TaMoCN [R3m, No. 160] / DFT-PBE / calculated E_gap 0.00 eV
zinc-blende AlAs [F-43m], at 6 GPa / HSE06@PBE / calculated E_gap 2.03 eV; vs experiment: AlAs (F-43m) at ambient pressure: band gap = 2.2 eV (298 K)
LiAsF6 [R-3, No. 148] / GW (G0W0@PBE) / calculated E_gap 10.66 eV
SiO2 [Ama2], -1% biaxial strain in the (100) plane / GLLB-SC / calculated E_gap 10.09 eV; vs experiment: unstrained SiO2 (quartz, P3121): band gap = 9.0 eV (approximate)
HfZrGeTiO8 [I-4], on the lattice of HfZrGeSiO8 / DFT-PBE / calculated E_gap 3.27 eV
W3MoS3Se5 [P3m1, No. 156], -2% strain applied along the [11-20] axis / HSE06@PBE / calculated E_gap 0.84 eV
In8GeSiO16 [P-1, No. 2], at a pressure of 2 GPa / TPSS / calculated E_gap 1.30 eV
AgScO2 [R3m, No. 160] / DFT-PBE / calculated E_gap 1.80 eV; vs experiment: AgScO2 (R-3m): optical gap = 3.8 eV (powder, diffuse reflectance)
AsAlO3 [R3m], at 4.5 GPa / PW91 / calculated E_gap 3.61 eV
AuPb4 [Ccce, No. 68], input structure: Ccce (No. 68) / DFT (LDA) / calculated E_gap 0.00 eV
MgBe2N2 [P-3m1, No. 164] / DFT (LDA) / calculated E_gap 4.17 eV
PbSi7C8 [P3m1] / DFT-PBEsol (remark: doubtful: the gap is so narrow that the bands may be crossed or inverted) / calculated E_gap 0.05 eV
Zr3Si3N8 [Pm, No. 6] / HSEsol / calculated E_gap 3.04 eV
Pt3PdGeSi3 [Pm], +0.5% biaxial strain in the (010) plane / rev-vdW-DF2 / calculated E_gap 0.00 eV
CdHgTe2 [P3m1, No. 156], sheared by +5.4% between the [11-20] and [1-100] axes / DFT-PBEsol / calculated E_gap 0.00 eV
AlB3N4 [Imm2, No. 44] / GLLB-SC / calculated E_gap 5.52 eV